First-principles data

Q: What does hybrid DFT (HSE06) give for Li2SrGeS4 (I-42m)?
A: The calculated VBM–CBM gap is 3.12 eV.
In experiments on it, the band gap is 3.75 eV (tetragonal).

Task: estimate the vdW-DF3-opt2 result for Li₄AgH₃ (P3m1).
Answer: calculated VBM–CBM gap 0.00 eV

Task: estimate the hybrid DFT (HSE06) result for In₂IBr (Pmma).
Answer: calculated VBM–CBM gap 1.47 eV

Task: estimate the hybrid DFT (HSE06) result for In₂SCl₃ (R3̄m).
Answer: calculated VBM–CBM gap 1.14 eV

Task: estimate the hybrid DFT (HSE06) result for titanium oxyfluoride (TiOF₂) (P4/mmm).
Answer: calculated VBM–CBM gap 3.79 eV
When TiOF2 (cubic, Pm-3m) is measured, the band gap is 2.97 eV (powder, UV-Vis diffuse reflectance).

Task: estimate the GW (G0W0 from r²SCAN) result for MgInBr3 (R3m).
Answer: calculated VBM–CBM gap 5.07 eV

Q: What does hybrid DFT (HSE06) give for K₂InTaSe₄ (I4̄2m)?
A: The calculated VBM–CBM gap is 2.21 eV.

Task: estimate the DFT (PBEsol) result for Ti₃Ni₁₅Ru₅P₆ (Cm).
Answer: calculated VBM–CBM gap 0.00 eV

Task: estimate the hybrid DFT (HSE06) result for sodium stannite (Na₂SnO₂) (P2₁2₁2₁).
Answer: calculated VBM–CBM gap 3.18 eV

Task: estimate the hybrid DFT (HSE06) result for SrBi₂O₆ (P3̄1m).
Answer: calculated VBM–CBM gap 2.77 eV
In the lab, SrBi2O6 (P-31m) shows an optical gap of 2.0 eV (diffuse reflectance).

Q: What does hybrid DFT (HSE06) give for Tl2SrO2 (P-3m1)?
A: The calculated VBM–CBM gap is 2.49 eV.

Q: What does r²SCAN+U give for Li₆AlCrO₄F₄ (R3m)?
A: The calculated VBM–CBM gap is 3.34 eV.